lanthanum titanium oxide La4Ti3O12 (space group R-3, No. 148), (0001) biaxial strain, ε∥ = +1.6%, ε⊥ = 0 / hybrid DFT (HSE06) / calculated bandgap energy 4.4 eV; vs experiment: unstrained La4Ti3O12 (R-3): band gap 3.95 eV (powder, diffuse reflectance onset)
Heusler Co2MnGa (space group Fm-3m, No. 225), (001) biaxial strain, ε = +3.6% / WC / calculated bandgap energy 0.0 eV; vs experiment: unstrained Co2MnGa (L2_1 full Heusler, Fm-3m): band gap 0 eV (metallic, no gap)
magnesium tin cadmium telluride Mg2SnCdTe4 (space group C2/m, No. 12) / hybrid DFT (HSE06) / calculated bandgap energy 0.0 eV
SbNS2Cl6 (space group Immm, No. 71) / SOGGA11-X / calculated bandgap energy 4.7 eV
La2YBiO4Te2 (space group Amm2, No. 38) / hybrid DFT (HSE06) / calculated bandgap energy 1.7 eV
SOBr2 (space group P2_1/c, No. 14), under 1 GPa pressure / mBEEF / calculated bandgap energy 2.7 eV
Rh2CoNiAl4 (space group P4mm) / DFT (PBEsol) / calculated bandgap energy 0.0 eV
Mn-Pt-Cu compound Mn3Pt4Cu (space group P4/mmm, No. 123) / DFT (r2SCAN) (remark: not the ground state; doubtful: it relaxed to a cell whose proportions differ from the given one's by over 8%) / calculated bandgap energy 0.0 eV
argentous oxide (space group Imma, No. 74) / hybrid DFT (HSE06) / calculated bandgap energy 0.8 eV; vs experiment: Ag2O (Pn-3m): band gap 1.2 eV (approximate value)
Ge6HfSe8 (space group R-3, No. 148) / B3LYP / calculated bandgap energy 2.1 eV
C16H8N2 (space group P-1, No. 2), under 3 GPa pressure / HSE06+D3 / calculated bandgap energy 1.9 eV
Ruddlesden-Popper strontium orthostannate (space group I4/mmm, No. 139), under 3 GPa pressure / TASK / calculated bandgap energy 4.8 eV; vs experiment: Sr2SnO4 (Cmce) at ambient pressure: optical gap 4.6 eV (roughly, at an unstated temperature, by optical absorption)
MnPdPtO6 (space group P-31c), spins ferromagnetic / DFT (r2SCAN) / calculated bandgap energy 1.3 eV
HfGeO4 (space group Cmmm) / r2SCANh / calculated bandgap energy 3.2 eV
Ru-Ag-Cu-Ni compound Ru6Ag6CuNi3 (space group Fmm2, No. 42), +4.5% [001]/[100] shear strain / r2SCAN+SOC / calculated bandgap energy 0.0 eV
Ag-Cu compound Ag2Cu7 (space group P-31m, No. 162) / BLYP / calculated bandgap energy 0.0 eV